First-principles data

- WMoS2Se2 (P-6m2), at 6 GPa: PBE+D3(BJ) atomic volume 17.1 Å³/atom
- CdI2-type hafnium(IV) sulfide, -2% uniaxial strain along [1-100]: PBE+D3(BJ) atomic volume 21.4 Å³/atom
- delta′-NbN (P63/mmc), +2.4% uniaxial strain along [0001]: GGA-PBEsol atomic volume 10.6 Å³/atom; vs measured: unstrained NbN (P63/mmc): volume = 10.55 Å³/atom (diffraction)
- IrNiSi4 (P4/mmm): LDA atomic volume 13.9 Å³/atom